Calculated properties

Calculations on LaAu2ZnAl in I-4m2 with r2SCAN yield an average volume per atom of 21.0 Å3/atom. Calculations on In2Au4BiSb in Amm2 with PET-OMAD-S (machine-learned potential) yield an average volume per atom of 21.7 Å3/atom. With PBEsol, we obtain for Mg7In2 in P-31m an average volume per atom of 22.7 Å3/atom. Calculations on tetragonal GeMgTa in P4/nmm, No. 129 with PBEsol yield an average volume per atom of 18.3 Å3/atom. With MACE-MPA-0+D3(BJ) (machine-learned potential), we obtain for GaIn3Sb2PAs in Pm an average volume per atom of 29.4 Å3/atom. Calculations on Pb4Sn4S4TeSe3 in Cm with N12 (remark: doubtful: the cells may differ in a second way, such as a distortion that only some of them made, so their differences needn't come from the stated change) yield an average volume per atom of 27.6 Å3/atom. Calculations on monoclinic HgPb3Se5Sn in Cm, No. 8 with PBEsol (remark: doubtful: the cells may differ in a second way, such as a distortion that only some of them made, so their differences needn't come from the stated change) yield an average volume per atom of 27.0 Å3/atom. Calculations on cubic Cd3MgTe4 in Pm-3m, No. 221 with TM yield an average volume per atom of 26.9 Å3/atom. With PBEsol, we obtain for trigonal HgPbSe2 in P3m1, No. 156 an average volume per atom of 29.2 Å3/atom. Calculations on monoclinic CdHgS2Te8Zn8 in Cm, No. 8 with r2SCAN yield an average volume per atom of 28.0 Å3/atom. With Stillinger-Weber (force field), we obtain for monoclinic Hg2SeTe3Zn2 in Cm, No. 8 an average volume per atom of 29.6 Å3/atom. Calculations on monoclinic Cs4H12Ni2PdPt in C2/m, No. 12 with PBEsol yield an average volume per atom of 16.4 Å3/atom. Measurements on BiCuPdSe3 (P212121) find a volume of 22.66 Å³/atom (diffraction). Calculations on roterbärite (BiCuPdSe3) with HSE06 yield an average volume per atom of 23.6 Å3/atom. With MACE-MPA-0 (machine-learned potential), we obtain for orthorhombic Ga2LaPt in Cmcm, No. 63 an average volume per atom of 21.7 Å3/atom. With PBEsol, we obtain for orthorhombic AuLa2Rh2 in Cmmm, No. 65 an average volume per atom of 22.1 Å3/atom. Calculations on FeCoNi3 in Cmcm with EAM (force field) yield an average volume per atom of 11.1 Å3/atom. In experiments on ZrRuSi (P-62m), the volume is 15.78 Å³/atom (diffraction). With SevenNet-l3i5 (machine-learned potential), we obtain for ZrRuSi in P21/m (remark: doubtful: it relaxed to a cell whose proportions differ from the given one's by over 8%) an average volume per atom of 16.4 Å3/atom. With r2SCAN, we obtain for rhombohedral AgIr3Sc4 in R-3m, No. 166 an average volume per atom of 17.3 Å3/atom. With r2SCAN, we obtain for monoclinic B2TiV in Pm, No. 6 an average volume per atom of 9.8 Å3/atom. With PET-OMat-S (machine-learned potential), we obtain for tetragonal Ir2Ti3W in P4/mmm, No. 123 an average volume per atom of 15.4 Å3/atom. Calculations on tetragonal MoNb12W3 in I4/mmm, No. 139 with SevenNet-l3i5 (machine-learned potential) yield an average volume per atom of 17.8 Å3/atom. With r2SCAN, we obtain for orthorhombic MgO4Ti2 in Cmcm, No. 63 an average volume per atom of 9.7 Å3/atom. With HSE06+D3, we obtain for triclinic AsPS8Sc2 in P1, No. 1 an average volume per atom of 23.0 Å3/atom. Calculations on Cs2Tl3I4Br in C2/m with HSE06 yield an average volume per atom of 49.7 Å3/atom. With PET-OMat-S (machine-learned potential), we obtain for orthorhombic CoNi6Pt in Pmm2, No. 25 an average volume per atom of 11.5 Å3/atom. With MACE-MPA-0 (machine-learned potential), we obtain for monoclinic Al3Ga3Zn2 in C2/m, No. 12 an average volume per atom of 16.8 Å3/atom. With r2SCAN+D3(BJ)-ATM, we obtain for orthorhombic MoSTe in Pmmn, No. 59 an average volume per atom of 22.3 Å3/atom. With r2SCAN, we obtain for In4Sn3O12 in P1 an average volume per atom of 12.2 Å3/atom. Calculations on rhombohedral Cl12KNaTc2 in R-3m, No. 166 with r2SCAN yield an average volume per atom of 25.4 Å3/atom. With r2SCAN+D3(BJ), we obtain for monoclinic AcLi2RbSb2 in C2/m, No. 12 an average volume per atom of 31.4 Å3/atom. Calculations on monoclinic Au2Ni6Pb3Sn9 in Pm, No. 6 with r2SCAN yield an average volume per atom of 20.5 Å3/atom. Calculations on monoclinic BiInS3 in Cm, No. 8 with SevenNet-l3i5+D3(BJ) (machine-learned potential) yield an average volume per atom of 23.4 Å3/atom.